PBE predicts that HfMoO5 (space group I4mm) has a formation energy of -2.43 eV/atom.
PBE predicts that a 2D slab of HfSnSe$_{2}$S$_{2}$ (uniaxial strain ε$_{yy}$ = -0.8%, y in-plane and ⊥ shortest lattice vector) has an energy relative to the unstrained cell of 0.449 meV/atom and a uniaxial stress, positive in tension of -0.409 N/m.
LDA gives Sr3MgPtO6 (space group R-3c) (+1.6% uniaxial strain along [1-100]) (remark: doubtful) an electron effective mass of 4.18 m_e.
GFN1-xTB (tight binding) gives GaAl$_{2}$As$_{3}$ (space group P3m1) (+2% isotropic strain within the (11$\bar{2}$0) plane) a volume of 23.0 Å³/atom.
vdW-DF-C09 predicts that HfV3N4 (space group Cmmm) (on the lattice of HfTi3N4) (remark: doubtful) has a magnetic moment of 0.17 μB/atom.
As measured, InP (F-43m) has a volume of 25.41 Å³/atom (diffraction). LDA predicts that indium phosphide (InP) (space group R$\bar{3}$m) has a volume of 24.7 Å³/atom.
PBEsol predicts that In$_{2}$PAs (space group P$\bar{4}$m2) has a volume of 26.6 Å³/atom.
When GaAs (P63mc) is measured, the highest zone-centre phonon is 267 cm⁻¹ (nanostructure, Raman scattering at room temperature). PBE+D4 gives GaAs (space group P63mc) (on the lattice of GaP) (remark: without LO-TO splitting) a highest zone-center phonon of 309 cm-1.
MACE-MPA-0 (machine-learned potential) predicts that Sr$_{2}$HfPbO$_{6}$ (space group Fm$\bar{3}$m) has a volume of 14.9 Å³/atom.
PBE+D3 predicts that In2GaAl2Sb5 (space group R3m) (-0.5% uniaxial strain along [1-100]) has a volume of 32.2 Å³/atom.
PBE+D3(BJ) predicts that WMoS$_{4}$ (space group P$\bar{6}$m2) (+1.8% shear, axes [1$\bar{1}$00] and [0001]) has a mean distance to the nearest neighbour of 2.402 Å, a shortest distance from W to its first shell of neighbours of 2.406 Å and a longest distance from W to its first shell of neighbours of 2.408 Å.
r2SCAN predicts that SrCaRu2O6 (space group I-42m) (-2% uniaxial strain along [100]) has a density of states within about 0.2 eV of the Fermi level of 0.856 states/eV per atom, an energy relative to the unstrained cell of 2.439 meV/atom and a uniaxial stress, positive in tension of -2.879 GPa.